When SnTa2O7 in P21/c (no spin) is calculated with r²SCAN+rVV10, the volume is 11.9 A^3/atom. In experiments on SnTa2O7 (C2/c), the volume is 11.56 Å³/atom (diffraction).

When Y2NiSi2 in C2/m is calculated with DFT (r2SCAN), the magnetic moment per atom is 0.13 μ_B/atom.

We ran hybrid DFT (HSE06) on Cd3Cr9TeS15 in Pm and found that its calculated minimum direct band gap is 1.29 eV.

We ran DFT (r2SCAN) on cubic LaCuO3 and found that its largest site-resolved magnetic moment is 0.67 μB, its magnetisation μ0M is 0.00 T and its energy change from FM to the most stable non-FM ordering is -52 meV per magnetic atom.

We ran DFT (r2SCAN) on Be19SiO2N10 in P63/mmc and found that its shear modulus G is 166 GPa and its modulus of elasticity in tension is 390 GPa.

We ran DFT (r2SCAN) on In1 N5 Ti3 in P-1, no. 2 and found that its volume is 16.0 A^3/atom.

We ran DFT (r2SCAN) on MgBe2O3 in P61 and found that its volume is 8.5 A^3/atom.

We ran DFT (r2SCAN) on a (10-17) slab of Co3 Ge1 Mn2 in R-3m, no. 166 and found that its work function is 4.67 eV.

We ran DFT (r2SCAN) on N3 Ti2 V1 in P2/c, no. 13 and found that its E_f is -1.72 eV/atom.

When As2 Co1 Ta1 in Pnma, no. 62 is calculated with r²SCAN+rVV10, the calculated band gap Eg is 0.00 eV.

When Fe1 La2 Te4 in C2, no. 5 is calculated with r²SCAN+rVV10, the largest site-resolved magnetic moment is 3.36 μB, the magnetisation μ0M is 0.00 T and the energy change from FM to the most stable non-FM ordering is -21 meV per magnetic atom.

We ran r²SCAN+rVV10 on Au3 P3 V2 in C2/m, no. 12 and found that its E_f is -0.41 eV/atom.

When Hg3 Pt1 in Cmmm, no. 65 is calculated with DFT (r2SCAN), the E_f is -0.03 eV/atom.

We ran DFT (r2SCAN) on Mn1 Pr2 Te5 Tl1 in Pmmn, no. 59 and found that its volume is 33.1 A^3/atom.

When Au3 Bi1 Ca1 F2 in P21/m, no. 11 is calculated with the learned potential PET-MAD, at its own relaxed structure and not DFT's, the volume after relaxation with a machine learning potential is 19.16 A^3/atom, the MLFF-predicted E_form after MLFF relaxation is -1.776 eV/atom and the ML-potential decomposition energy (negative if stable, all structures relaxed with the same potential) is 50 meV atom⁻¹.

When the (01-15) surface of Pd3Sn2Se2 in R-3m is calculated with r²SCAN+rVV10, the work function is 4.76 eV.

When B6 Co2 F3 N1 O12 in R3, no. 146 is calculated with r²SCAN+U+rVV10, the shear modulus G is 32 GPa and the modulus of elasticity in tension is 84 GPa.

When a (20-1) slab of As2 Nb1 in C2/m, no. 12 is calculated with DFT (r2SCAN), the work function is 4.99 eV.

When Hf1 N4 Si2 in C2/c, no. 15 is calculated with DFT (r2SCAN), the density is 6.09 g cm⁻³ and the E_coh per atom is 6.35 eV/atom.

We ran DFT (r2SCAN) on Mg1 Mo1 N6 W2 in P1, no. 1 and found that its largest site-resolved magnetic moment is 0.58 μB, its magnetisation μ0M is 0.00 T and its energy change from FM to the most stable non-FM ordering is -21 meV per magnetic atom.

When As3 Mo1 Ni3 in Cm, no. 8 is calculated with r²SCAN+rVV10, the volume is 13.9 A^3/atom.

When Nb3 Te4 in P63/m, no. 176 is calculated with r²SCAN+rVV10, the magnetic moment per atom is 0.00 μ_B/atom.

We ran r²SCAN+rVV10 on B2 H2 O5 Sr1 in P21/c, no. 14 and found that its bulk modulus is 121 GPa.

We ran DFT (r2SCAN) on Al1 Cu1 Sn2 in C2, no. 5 and found that its volume is 24.4 A^3/atom.

When Li3 Mn2 N6 Y1 Zr2 in Pc, no. 7 is calculated with DFT (r2SCAN), the volume is 11.2 A^3/atom.

When Hg1 Mn4 in I4/m, no. 87 is calculated with DFT (r2SCAN), the shear modulus G is 43 GPa and the modulus of elasticity in tension is 109 GPa.

When Ir1 Pt1 S5 Sn1 in P-1, no. 2 is calculated with r²SCAN+rVV10, the volume is 20.8 A^3/atom.

We ran DFT (r2SCAN) on Gd3O4 in C2/m and found that its volume is 15.7 A^3/atom.

We ran DFT (r2SCAN) on Au1 Fe1 Pd2 in P4/mmm, no. 123 and found that its magnetic moment per atom is 0.00 μ_B/atom.

We ran DFT (r2SCAN) on tetragonal LiYO2 in I41/amd, no. 141 and found that its calculated band gap Eg is 4.99 eV.

We ran DFT (r2SCAN) on I6 Sr2 Zn1 in P-1, no. 2 and found that its density is 4.02 g cm⁻³, its formation energy with respect to competing phases is 15 meV atom⁻¹ and its E_coh per atom is 2.93 eV/atom.

We ran DFT (r2SCAN) on C1 Y9 in R-3m, no. 166 and found that its volume is 30.7 A^3/atom.